{"compound": "(010) W₃Mo₂Ni surface", "space_group": "Amm2, No. 38", "system": "d_slab = 9.7 Å", "method": "DFT-HSE06", "density of states within about 0.2 eV of the Fermi level [states/eV per atom]": 0.584}
{"compound": "(100) HfNbAg surface", "space_group": "P4/nmm, No. 129", "system": "d_slab = 8.5 Å", "method": "r²SCAN+SOC", "density of states within about 0.2 eV of the Fermi level [states/eV per atom]": 0.793}
{"compound": "PtPd₂Te₃Se₃", "space_group": "R3, No. 146", "method": "DFT (LDA)", "remark": "doubtful: it includes the strain energy of another functional's geometry", "energy of formation [eV per atom]": -0.4}
{"compound": "chalcopyrite CuInSe2", "space_group": "I-42d", "system": "Sb substituting for In, 25% Sb", "method": "DFT-HSE06", "calculated widest gap near the Fermi level [eV]": 0.469, "calculated gap between filled and empty levels [eV]": 0.469, "lab value": "undoped CuInSe2 (chalcopyrite, I-42d): band gap 1.04 eV (single crystal, 300 K, spectroscopic ellipsometry)"}
{"compound": "Mg₃Y₃Au₂Ga", "space_group": "P6̄2m, No. 189", "system": "neutral Ga interstitial, 27 atoms per supercell", "method": "mBEEF", "density of states within about 0.4 eV of the Fermi level [states/eV per atom]": 0.544}
{"compound": "HfTiMoNi", "space_group": "F4̄3m, No. 216", "system": "neutral vacant Mo site, 32-atom supercell, referenced to the pure elements", "method": "r²SCAN+rVV10", "defect formation energy [eV]": 0.8}
{"compound": "(110) CaYAuGe surface", "space_group": "F4̄3m, No. 216", "system": "d_slab = 5.0 Å", "method": "HSE06+BSE", "binding energy of the lowest direct exciton [eV]": 0.267, "energy of the lowest bright exciton [eV]": 0.580}
{"compound": "ordered ZrSe₁.₅Te₀.₅", "space_group": "Cm, No. 8", "system": "two-dimensional crystal, 2 layers thick", "method": "DFT (LDA)", "density of states within about 0.2 eV of the Fermi level [states/eV per atom]": 0.140}
{"compound": "ordered AgAl₀.₅Ga₀.₅S₀.₅Se₁.₅", "space_group": "P1, No. 1", "method": "DFT-r2SCAN", "mean electron mass [electron masses]": 0.16}
{"compound": "CaI₂", "space_group": "R3̄m, No. 166", "system": "two-dimensional crystal, 4 layers thick", "method": "HLE17", "ionization potential [eV]": 8.1}
{"compound": "Ca₄Cu₃Al", "space_group": "Pmm2, No. 25", "system": "neutral vacant Ca site (next to 7 Cu), 32 atoms per supercell", "method": "DFT-PBEsol", "density of states within about 0.4 eV of the Fermi level [states/eV per atom]": 0.647}
{"compound": "Mg5Zn3O8", "space_group": "P2/m", "system": "neutral O vacancy (site 2 of 4), 32-atom cell", "method": "DFT-HSE06", "calculated widest gap near the Fermi level [eV]": 2.953, "calculated gap between filled and empty levels [eV]": 2.953}